Simulation summary

Compound; Space group; Case; Theory; Remark; Net magnetic moment [μB per atom]; measured
FeN; I4/mmm; -; GGA-PBEsol; -; 0.00; -
Co3GeO4; #121; -; GGA-PBEsol; -; 0.90; -
ScRuBi2O6; #123; -; LDA+SOC; -; 0.01; -
iron dibromide (FeBr2); #12; -; PBEsol+SOC; not the ground state; 0.00; FeBr2 (P-3m1): saturation moment per atom 1.416 μB (in a saturating field, 4.2 K, magnetization above the metamagnetic transition at 3.15 T)
Al5PdTb; #123; -; LDA+U; -; 0.87; -
CrRuP; Pnma; at 5 GPa; GGA-PBEsol; -; 0.00; -
ordered La3MnIn0.5Ga0.5S7; #143; spins antiparallel between neighbouring (0001) planes; r2SCAN+rVV10; -; 0.00; -
VLuAsO; #51; -; r2SCAN+D3(BJ); -; 0.00; -
MoCu2Cl6; #148; (0001) in-plane biaxial strain of -1.5%; rev-vdW-DF2; -; 0.22; -
CuCoO4; #65; -; DFT-LDA; -; 0.30; -
MnZnCu2Te4; P-42m; -; BEEF-vdW; not the ground state; 0.00; -
Sn2PbCo3Ca3; #44; -; GGA-PBE; -; 0.07; -
CrHfZrC; #187; -; GGA-PBEsol; -; 0.10; -
CrOF2; #123; -; MS0; not the ground state; 0.50; -
Co6Ti4ScMg; #139; pressure: 15 GPa; r²SCAN; -; 0.26; -
Cu4Co3Ta3; #156; -; r²SCAN; -; 0.54; -